Calculated properties

PBEsol gives Sr2NiO3F (P4/nmm) a volume of 13.0 Å3/atom.
PBEsol predicts that TiAlO3 (Pnma) ((001) in-plane biaxial strain of +3%) has a volume of 9.3 Å3/atom.
optB88-vdW gives ordered Hf0.75Zr0.25O2 (P-4m2) ((110) in-plane biaxial strain of -2%) a volume of 11.0 Å3/atom.
rev-vdW-DF2 predicts that CuS2C2O6F6 (P-1) has a volume of 12.6 Å3/atom. Experiment gives it a volume of 13.02 Å³/atom (diffraction).
r2SCAN predicts that In2AlAs3 (I4/mmm) has a volume of 21.5 Å3/atom.
r2SCAN predicts that Hf6CrSn2 (P-62m) (+1.2% biaxial strain in the (10-10) plane) has a volume of 21.0 Å3/atom.
PBEsol predicts that GdSn3 (Pm-3m) (remark: not the ground state) has a volume of 25.1 Å3/atom. Experimentally, it has a volume of 25.46 Å³/atom (diffraction).
PBEsol predicts that L12 TiCo3 (uniaxial [111] strain of +2.4%) has a volume of 11.4 Å3/atom. As measured, unstrained TiCo3 (Pm-3m) has a volume of 11.80 Å³/atom (diffraction).